Calculated properties

Q: What does DFT-r2SCAN give for Mg₃Hg₂O₅ in C2/m, monoclinic?
A: The density is 8.035 g/cm3, the average nearest-neighbor distance ⟨d_NN⟩ is 2.161 angstrom, the length of lattice vector a is 10.35 angstrom, the unit-cell edge length b is 3.098 angstrom, the lattice parameter c is 8.104 angstrom and the cell angle beta (conventional cell) is 118.2 degrees.

Q: What does DFT-r2SCAN give for tantalum digermanide (TaGe₂) in I4/mcm, tetragonal?
A: The density is 10.04 g/cm3, the average nearest-neighbor distance ⟨d_NN⟩ is 2.705 angstrom, the length of lattice vector a is 6.308 angstrom, the lattice parameter c is 5.420 angstrom and the ⟨d⟩ from the Ge site to its 15 NNs is 3.134 angstrom.
Experimentally, TaGe2 (CrSi2 type, P6222) has a density of 11.392 g/cm³ (X-ray density).

Task: estimate the DFT-r2SCAN result for sphalerite zinc selenide (-2% biaxial strain parallel to (110)).
Answer: density 5.404 g/cm3, average nearest-neighbor distance ⟨d_NN⟩ 2.426 angstrom, minimum distance from Se to its nearest neighbors 2.426 angstrom, maximum first-shell Se–neighbour separation r_max 2.442 angstrom and lattice strain Δd/d_0 of the (110) planes 1.613 %
When unstrained ZnSe (cubic, F-43m) is measured, the density is 5.3 g/cm³.

Task: estimate the DFT-PBEsol result for NiAs-type nickel(II) telluride.
Answer: density 8.741 g/cm3, average nearest-neighbor distance ⟨d_NN⟩ 2.613 angstrom, lattice parameter c 5.184 angstrom and ⟨d⟩ from the Ni site to its 6 NNs 2.620 angstrom
Measurements on it find a density of 8.47 g/cm³ (imgreite, calculated from X-ray cell) and a = 3.96, c = 5.37 Å (NiAs type (B8)).

Q: What does DFT-r2SCAN give for Cs₂NaLiSe₂ in P4̄m2, tetragonal?
A: The density is 3.965 g/cm3, the average nearest-neighbor distance ⟨d_NN⟩ is 3.120 angstrom, the Na–neighbour distance averaged over the 4 closest atoms is 2.840 angstrom and the Li–neighbour distance averaged over the 4 closest atoms is 2.840 angstrom.

Q: What does DFT-HSE06 give for Bi2Te3 in R-3c?
A: The density is 7.010 g/cm3, the average nearest-neighbor distance ⟨d_NN⟩ is 3.109 angstrom, the length of lattice vector a is 7.900 angstrom, the lattice parameter c is 21.06 angstrom and the ⟨d⟩ from the Te site to its 8 NNs is 3.656 angstrom.
In experiments on Bi2Te3 (R-3m), the density is 7.7 g/cm³ (300 K).

Task: estimate the DFT-r2SCAN result for Ni3InSn2 in R32.
Answer: density 8.558 g/cm3, average nearest-neighbor distance ⟨d_NN⟩ 2.551 angstrom, length of lattice vector a 6.846 angstrom, lattice parameter c 15.16 angstrom, Sn–neighbour distance averaged over the 6 closest atoms 2.600 angstrom and In–neighbour distance averaged over the 6 closest atoms 2.626 angstrom

Q: What does DFT-r2SCAN give for BeCu2Cl4 in I-42m?
A: The density is 3.287 g/cm3, the average nearest-neighbor distance ⟨d_NN⟩ is 2.114 angstrom, the length of lattice vector a is 5.377 angstrom, the lattice parameter c is 9.712 angstrom and the ⟨d⟩ from the Cl site to its 3 NNs is 2.222 angstrom.

Q: What does DFT-r2SCAN give for CuBiTiS₄ in Imma, orthorhombic?
A: The density is 5.103 g/cm3, the average nearest-neighbor distance ⟨d_NN⟩ is 2.405 angstrom, the length of lattice vector a is 7.291 angstrom, the unit-cell edge length b is 7.485 angstrom, the lattice parameter c is 10.70 angstrom and the ⟨d⟩ from the Ti site to its 6 NNs is 2.485 angstrom.

Q: What does DFT-r2SCAN give for thallium hexafluoroantimonate (TlSbF₆) in R3̄, rhombohedral?
A: The density is 5.660 g/cm3, the average nearest-neighbor distance ⟨d_NN⟩ is 2.030 angstrom, the lattice parameter c is 7.719 angstrom and the ⟨d⟩ from the Sb site to its 6 NNs is 1.898 angstrom.
In experiments on it, c = 7.95 Å (powder X-ray diffraction).

Task: estimate the DFT-r2SCAN result for NbNi₂ in Immm, orthorhombic.
Answer: density 9.059 g/cm3, average nearest-neighbor distance ⟨d_NN⟩ 2.572 angstrom, length of lattice vector a 2.808 angstrom, unit-cell edge length b 3.485 angstrom, lattice parameter c 7.879 angstrom and ⟨d⟩ from the Ni site to its 12 NNs 2.633 angstrom

Q: What does DFT-r2SCAN give for InGa₂Al₃P₆ in P3m1, trigonal?
A: The density is 3.388 g/cm3, the average nearest-neighbor distance ⟨d_NN⟩ is 2.384 angstrom, the length of lattice vector a is 3.905 angstrom, the lattice parameter c is 19.34 angstrom and the d_avg (P site to first-shell neighbours) is 2.395 angstrom.